Compound	Symmetry	Case	Functional	Result	experimental value
V3O5	P2/c	-	r2SCAN+U	volume 10.3 A^3/atom	volume 10.24 Å³/atom (diffraction)
Be3P2	I41/acd	-	HSE06	calculated direct gap E_g^dir 1.49 eV	-
BaGa2GeTe5	P-1	-	r2SCAN+rVV10	volumetric mass density 5.44 g/cm³; energy above the convex hull of competing phases 40 meV per atom; crystal binding energy relative to isolated atoms 3.46 eV per atom	-
CoRhO3	#161	(11-20)-oriented surface, spin polarisation off	r²SCAN	specific surface energy 2.15 J/m^2	-